First-principles data

MoAlSi (P3212, trigonal) was studied in r²SCAN, where its crystal density equals 5.900 g/cm³, its average nearest-neighbor distance equals 2.576 Å, its unit cell dimension a equals 4.730 Å, its unit-cell edge length c equals 6.580 Å and its average distance between Si and its 10 nearest neighbours equals 2.670 Å.
Within DFT-LDA, Ga2PSb (P3m1) (remark: doubtful: it includes the strain energy of another functional's geometry) is found to have an E_f of -0.18 eV atom⁻¹.
ZnSnO3 (P-1, triclinic) was studied in GGA-PBE, where its unit cell dimension a equals 3.276 Å, its b lattice parameter equals 6.175 Å and its unit-cell edge length c equals 6.725 Å.
The (0 1 0) surface of AuAlC2N4 (C2/m, monoclinic) (7.9 Å film) was studied in PET-OMat-S (machine-learned potential), where its specific surface energy equals 0.13 J/m².
The (10-11) surface of Li2HfN2 (P-3m1, trigonal) (5.0 Å film) was studied in PBE0@PBE, where its conduction band minimum below the vacuum level equals 0.83 eV.
alpha-AgGaO2 (R-3m, rhombohedral) was studied in GGA-PBEsol, where its unit cell dimension a equals 2.987 Å, its unit-cell edge length c equals 18.55 Å, its crystal density equals 7.285 g/cm³, its average nearest-neighbor distance equals 2.019 Å and its minimum interatomic distance equals 1.997 Å. Measurements on it find a = 2.991, c = 18.555 Å (3-layer polytype, powder XRD).
Sc2GaAl3N6 (C2/m, monoclinic) was studied in r²SCAN (remark: doubtful), where its electron effective mass m* equals 0.50 m_e.
A V(Mg)⁰ center in BaSrMgTeO6 (F-43m, cubic) (40-atom cell) was studied in GGA-PBEsol, where its average outward movement of the atoms coordinating the defect site equals 0.047 Å and its maximum host-atom displacement Δr_max equals 0.170 Å.
WMn (Cmm2, orthorhombic) was studied in r²SCAN, where its near-Fermi-level density of states (DOS, window half-width ≈ 0.2 eV) equals 0.802 states/eV per atom, its spin polarization around the Fermi energy equals 26.28 % and its maximum spin magnetic moment on a single atom equals 2.106 Bohr magnetons.
A (111)-oriented film of Au (about 7 Å thick, with Pt for the outermost Au) was studied in MS2, where its near-Fermi-level density of states (DOS, window half-width ≈ 0.2 eV) equals 1.448 states/eV per atom.
Within rev-vdW-DF2, Bi3SbS2Te4 (Cm, monoclinic) is found to have an E_f of -0.27 eV atom⁻¹.
A V(Se)⁰ center (site 2 of 2) in Sn2S2TeSe (P3m1, trigonal) (36-atom cell, from the pure elements) was studied in PET-OMat-S (machine-learned potential) (remark: doubtful: it includes the strain energy of another functional's geometry), where its formation enthalpy equals 0.93 eV.
The (11-20) surface of BAlAsBi (R3m, rhombohedral) (5.9 Å film) was studied in HSE06@PBE (remark: doubtful: the step to a band edge, which was taken from another method's bands, may not hold here), where its conduction band minimum below the vacuum level equals 4.38 eV.
Within PBE+D4, the (11-20) surface of GaAl4P5 (R3m, rhombohedral) (5.8 Å film) (remark: doubtful: it includes the strain energy of another functional's geometry) is found to have a specific surface energy of 1.21 J/m².
A V(Nb)⁰ center (site 1 of 2) in Nb4Co4Sn3Pb (P-43m, cubic) (24-atom cell, from the pure elements) was studied in GGA-PBEsol, where its formation enthalpy equals 4.29 eV.
Within GGA-PBE, a freestanding sheet of BiPTa2O4S4 (Cm, monoclinic) (2 layers) is found to have a hole effective mass (harmonic mean over directions) of 3.220 m_e.